Simulation summary

CaScS₂ in P6₃/mmc, hexagonal was studied in DFT (PBEsol), where its density of states within about 0.2 eV of the Fermi level equals 0.410 states/eV per atom, its shear modulus (Hill average) equals 52.49 GPa, its Young's modulus (Hill average) equals 129.7 GPa, its elastic constant C11 equals 143.4 GPa, its elastic constant C12 equals 45.95 GPa and its elastic constant C13 equals 50.45 GPa. Within r2SCAN meta-GGA, AgZn₂InSe₄ in I4̄2m, tetragonal is found to have a lowest optical phonon at the zone centre (negative if imaginary) of 45.05 cm⁻¹. Cd4SnTe5 in R-3m was studied in r2SCAN+rVV10, where its volume equals 28 Å³ per atom. Within rVV10, BiF₃ in Cmcm, orthorhombic (remark: without LO-TO splitting) is found to have a top optical phonon of 410 cm⁻¹. Within r2SCAN meta-GGA, AgHfSb in P4/nmm is found to have a volume of 23 Å³ per atom. Within r2SCAN meta-GGA, AlCoRuNi in Pmmm (remark: doubtful) is found to have a lowest optical phonon at the zone centre (negative if imaginary) of 151.3 cm⁻¹. NaAsTe₂ in R3̄m, rhombohedral was studied in mBEEF, where its energy of formation equals -0.4 eV per atom. PbS in P4/nmm, tetragonal was studied in DFT-LDA, where its volume equals 24 Å³ per atom. Experiment gives PbS (Fm-3m) a volume of 26.06 Å³/atom (250 K, diffraction).